Simulation summary

Within SevenNet-0 (machine-learned potential), ZrCo3Al2 [P4/mmm, no. 123] (remark: without LO-TO splitting) is found to have a maximum zone-center phonon frequency (no LO-TO splitting) of 336 cm-1. wurtzite ZnS [P63mc] was studied in vdW-DF3-opt2 (remark: without LO-TO splitting), where its maximum zone-center phonon frequency (no LO-TO splitting) equals 333 cm-1. In the lab, ZnS (F-43m) shows a highest zone-centre phonon of 277.5 cm⁻¹ (16 K, Raman scattering).